Computed values

OZr3 (R-3c, no. 167) | SevenNet-l3i5 (machine-learned potential) | volume: 18.2 Å^3/atom [lab value: volume 17.83 Å³/atom (diffraction)]
AuMoZr2 (Fm-3m, no. 225), (001) plane strained biaxially by +3% | r2SCAN meta-GGA | volume: 19.6 Å^3/atom
Ge2NbTaZr2 (Immm, no. 71) | HISS | Debye temperature derived from elastic moduli: 386.3 K
CdSSe2Zn2 (Cm, no. 8) | DFT (PBEsol) | E_f: -0.67 eV atom⁻¹
CaSe (P63/mmc) | r2SCAN meta-GGA | maximum phonon frequency at Γ (simulation cell): 240.3 cm^-1
AgTl2AlF6 (Fm-3m) | HSE06 hybrid DFT | volume: 15.9 Å^3/atom
Hf2N2S (P63/mmc, no. 194) | mBJ | m_e*: 0.46 m0
Al3CuTi2 (P3m1, no. 156) | PET-OMat-S (machine-learned potential) (remark: without LO-TO splitting) | maximum zone-center phonon frequency (no LO-TO splitting): 315 cm^-1
ordered cubic perovskite lead indium niobate | r2SCAN+rVV10+SOC | volume: 13.7 Å^3/atom
Hg2Mg2S3Se (R3m, no. 160), biaxially strained by -3% in the (11-20) plane, cell otherwise fixed | r2SCAN meta-GGA | strain energy: 18.41 meV/atom | average in-plane stress (σ_xx + σ_yy)/2 (tensile > 0): -4.117 GPa
GaGeMn2 (I4mm, no. 107) | r2SCAN+rVV10 | N(E) within ~0.2 eV of E_F: 0.513 states/eV per atom | avg. Fermi velocity v_F: 5.319 10⁵ m/s | spin polarization near the Fermi level: -6.22 % | highest spin magnetic moment among all atomic sites: 3.533 Bohr magnetons
BiS2Ti (P-6m2, no. 187) | DFT-LDA (remark: without LO-TO splitting) | maximum zone-center phonon frequency (no LO-TO splitting): 425 cm^-1
PtSnTe4 (P2/m, no. 10) | MGGAC | N(E) within ~0.2 eV of E_F: 0.356 states/eV per atom
AgBGeO4 (I-4) | DFT (PBEsol) | K_0: 124 GPa
Rb2V2BrCl5 (Amm2) | HSE06 hybrid DFT (remark: not the ground state; doubtful: the run may have ended in a false, metastable or unconverged electronic or spin state) | magnetic moment per atom: 0.50 μ_B/atom
ClPSe (P3m1, no. 156) | rVV10 | m_e*: 0.38 m0
O5SSrZn (C2/c, no. 15) | PET-OMat-S (machine-learned potential) (remark: without LO-TO splitting) | maximum zone-center phonon frequency (no LO-TO splitting): 747 cm^-1
MgGa2SiO6 (R3) | DFT (PBEsol) | frequency of the lowest Γ-point optical mode (negative values denote imaginary frequencies): 183.3 cm^-1 | average high-frequency dielectric constant: 3.844 | polarization-averaged long-wavelength refractive index: 1.961 | birefringence Δn (n_e − n_o): -0.027
ClKO2 (C2/c, no. 15) | DFT (PBEsol) | calculated band gap: 2.70 eV
F2O6P2Se (P-3, no. 147) | DFT-LDA | volume: 12.1 Å^3/atom
Cl3IPt (C2/m, no. 12) | HSE06+D3(BJ) (remark: doubtful) | volume: 24.3 Å^3/atom
V3Cr (Immm) | DFT-LDA | N(E) within ~0.2 eV of E_F: 1.244 states/eV per atom | avg. Fermi velocity v_F: 3.261 10⁵ m/s
Cl2H2KNa3O2 (Pm, no. 6) | HSE06 hybrid DFT (remark: doubtful: it includes the strain energy of another functional's geometry) | formation energy referenced to the P21/m phases of K2HOCl and Na2HOCl: 20.52 meV/atom
AlFeMnW (F-43m, no. 216), (001) plane strained biaxially by -1% | r2SCAN+rVV10 | volume: 12.1 Å^3/atom
Sr2TeI2 (P-3m1), +1% biaxial strain in the (0001) plane | HSE06+D3 | frequency of the lowest Γ-point optical mode (negative values denote imaginary frequencies): 42.23 cm^-1
CuIrZn4 (P4/mmm, no. 123) | r2SCAN+rVV10 | volume: 16.0 Å^3/atom
GdPdSb (F-43m) | vdW-DF-cx+U | highest spin magnetic moment among all atomic sites: 6.896 Bohr magnetons
ZnGa2HfN4 (I-42m) | PET-OMat-S (machine-learned potential) | shear modulus (VRH average): 65.85 GPa | Young's modulus (Voigt–Reuss–Hill average): 172.6 GPa | stiffness matrix element C11: 201.9 GPa | stiffness matrix element C12: 120.5 GPa | stiffness matrix element C13: 124.1 GPa | stiffness matrix element C33: 231.2 GPa
MoS4Te4W3 (P3m1, no. 156) | PET-OMAD-S+D3(BJ) (machine-learned potential) (remark: without LO-TO splitting) | maximum zone-center phonon frequency (no LO-TO splitting): 418 cm^-1
Sc3GeTe2 (P-3m1) | AM05 | volume: 23.2 Å^3/atom
Ta3Pt (Pm-3n) | DFT-LDA | ν_H: 0.320 | aggregate compressional wave velocity V_P: 4.598 km s⁻¹ | transverse acoustic velocity v_T in polycrystalline form: 2.366 km s⁻¹ | Debye temperature derived from elastic moduli: 309.6 K
Hf4N (Pm-3m, no. 221), uniaxial [001] strain of -1.5% | r2SCAN meta-GGA | density ρ: 13.35 g/cm³ | mean nearest-neighbour distance: 2.423 Å | shortest N–neighbor distance in the first coordination shell: 2.216 Å | distance from N to its farthest first-shell neighbor: 2.260 Å | strain averaged over the two transverse directions: 0.480 %